Simulation summary

Task: estimate the r2SCAN meta-GGA result for orthorhombic Pd$_5$Zn$_2$P (space group Pmc2$_1$) (spin-restricted).
Answer: density 10.03 g/cm³, cohesive energy 3.89 eV/atom and states at Fermi level 0.31 per eV per atom

Q: What does r2SCAN meta-GGA give for orthorhombic SrCu$_4$Si (space group Cmmm)?
A: The bulk modulus is 97 GPa.

Task: estimate the r²SCAN+rVV10 result for chalcopyrite CdSnP2 (space group I-42d).
Answer: lattice thermal conductivity in its best direction at 300 K by the Boltzmann equation in r2SCAN 17.03 W/(m K)

Task: estimate the Boltzmann equation in r²SCAN result for BaLa2O4 (space group Pnma).
Answer: share of the lattice thermal conductivity that is tunnelling between modes at 300 K by the Boltzmann equation in r2SCAN 24.34 %, ratio of the best direction's lattice thermal conductivity to the worst's at 300 K by the Boltzmann equation in r2SCAN 2.04, lattice thermal conductivity in its worst direction at 300 K by the Boltzmann equation in r2SCAN 1.34 W/(m K), mean width of the phonons, as a share of their frequency, in r2SCAN at 300 K 5.3 % and mean lattice thermal conductivity at 300 K by the Boltzmann equation in r2SCAN 1.86 W/(m K)

Q: What does r2SCAN meta-GGA give for monoclinic MgFe$_2$Mo$_2$O$_8$Cl$_2$ (space group C2/m)?
A: The bulk modulus is 59 GPa.

Q: What does r2SCAN meta-GGA give for orthorhombic ordered Mg$_{0.4}$Cd$_{0.6}$Te$_{0.2}$S$_{0.8}$ (space group Cmc2$_1$) (temperature: 300, grain: 20)?
A: The lattice thermal conductivity along c at 300 K by the Boltzmann equation in r2SCAN is 4.13 W/(m K).

Q: What does r2SCAN meta-GGA give for the (001) surface of Sn2MoO6 (space group P21/c)?
A: The ionization energy is 4.04 eV.

Q: What does r²SCAN's bands fitted to HSE06's (with spin-orbit coupling) give for monoclinic ScVO$_2$(SO$_3$)$_2$ (space group P2$_1$/c)?
A: The band gap of the bands used, in HSE06 with spin-orbit coupling is 3.55 eV.

Q: What does r2SCAN meta-GGA give for tetragonal ordered Ga$_{0.5}$Al$_{0.5}$P (space group P-4m2)?
A: The lattice thermal conductivity along a at 300 K by the Boltzmann equation in r2SCAN is 57.24 W/(m K), the lattice thermal conductivity along b at 300 K by the Boltzmann equation in r2SCAN is 57.24 W/(m K), the lattice thermal conductivity along c at 300 K by the Boltzmann equation in r2SCAN is 43.31 W/(m K), the free path beyond which half of the heat is carried at 300 K by the Boltzmann equation in r2SCAN is 324.5 nm, the mean lattice thermal conductivity with one isotope of each element at 300 K by the Boltzmann equation in r2SCAN is 54.08 W/(m K) and the share of the heat-carrying phonons' scattering that is by four-phonon collisions at 300 K by the Boltzmann equation in r2SCAN is 5.8 %.

Q: What does r2SCAN meta-GGA give for orthorhombic Nb$_3$GaN (132) (space group Cmcm)?
A: The surface energy is 2.32 J/m2.

Task: estimate the r2SCAN meta-GGA result for lithium-intercalated graphite (LiC$_6$) (wavelength: 633, thickness: 10).
Answer: contrast of the reflectance between polarisations at 633 nm 95 points

Q: What does r²SCAN, of the electrons alone, at long wavelengths give for monoclinic K$_2$Ta$_3$Cl$_9$ (space group C2/m)?
A: The refractive index is 1.878 and the birefringence is 0.019.

Task: estimate the r2SCAN meta-GGA result for orthorhombic BaTi$_2$O$_5$ (barium dititanate) (space group Pnma).
Answer: volume 13.8 Å³/atom
Experiment gives BaTi2O5 (C2) a volume of 12.70 Å³/atom (293 K, diffraction).

Q: What does the Boltzmann equation for a metal (on r²SCAN's electron-phonon coupling, with PBEsol's spin-orbit correction) give for orthorhombic CuSbSe (space group Pmn2$_1$)?
A: The mean free path of electrons at 300 K in r2SCAN, with any correction for spin-orbit coupling is 4.8 nm, the phonon-limited resistivity at 300 K in r2SCAN, with any correction for spin-orbit coupling is 51.66 μΩ cm, the resistivity at 300 K of a square wire 8 nm wide in r2SCAN, with any correction for spin-orbit coupling is 56.0 μΩ cm, the Drude lifetime of the electrons at 300 K in r2SCAN, with any correction for spin-orbit coupling is 6.4 fs, the ratio of the highest to the lowest resistivity by direction is 2.19 and the phonon-limited resistivity at 300 K along the best direction is 42.28 μΩ cm.

Task: estimate the r2SCAN meta-GGA result for ErCu2Ga2 (space group P4/nmm).
Answer: resistivity at 300 K of a square wire 8 nm wide in r2SCAN, with any correction for spin-orbit coupling 25.1 μΩ cm, Drude lifetime of the electrons at 300 K in r2SCAN, with any correction for spin-orbit coupling 8.2 fs, phonon-limited resistivity at 77 K by Ziman's formula in r2SCAN, with any correction for spin-orbit coupling 2.96 μΩ cm, plasma energy in r2SCAN, with any correction for spin-orbit coupling 6.27 eV, rise of the phonon-limited resistivity with temperature at 300 K 0.349 % per K and ratio of the highest to the lowest resistivity by direction in r2SCAN, with any correction for spin-orbit coupling 1.09

Task: estimate the BSE on r²SCAN result for monoclinic LaAsP$_4$ (space group P2$_1$/m).
Answer: linear dichroism of the P K edge 0.26 Mb and depth of the P K edge's first peak under the conduction band by the Bethe-Salpeter equation -1.0 eV

Q: What does r2SCAN meta-GGA give for Ti4AgIn (space group P4/mmm)?
A: The volume is 17.9 Å³/atom.

Q: What does r²SCAN+rVV10 give for ZrSnTe (space group P4/nmm)?
A: The lowest plasma frequency of any direction is 0.83 eV, the highest plasma frequency of any direction is 2.75 eV, the plasma frequency along a is 2.75 eV, the plasma frequency along b is 2.75 eV, the plasma frequency along c is 0.83 eV and the root-mean-square Fermi velocity is 4.93 10⁵ m/s.

Q: What does HSE06 hybrid DFT give for monoclinic ordered IrBr$_{0.5}$Cl$_{2.5}$ (space group Cm)?
A: The calculated band gap is 3.17 eV.

Task: estimate the r2SCAN meta-GGA result for Er2GaTe (space group C2/m) (remark: 4f levels left out).
Answer: calculated band gap 0.00 eV

Task: estimate the r2SCAN meta-GGA result for GaAl2C (space group P63/mmc).
Answer: bulk modulus 115 GPa

Task: estimate the r2SCAN meta-GGA result for Sc4GeSe3 (space group I4/mmm).
Answer: phonon-limited resistivity at 300 K along the best direction in r2SCAN, with any correction for spin-orbit coupling 22.13 μΩ cm

Task: estimate the r²SCAN+rVV10 result for orthorhombic Sr$_3$AlP$_3$ (space group Cmce).
Answer: energy of formation -1.26 eV/atom

Task: estimate the r²SCAN+rVV10 result for AgCd2InS4 (space group Pmn21) (temperature: 300).
Answer: lattice thermal conductivity along c at 300 K by the Boltzmann equation in r2SCAN 1.95 W/(m K)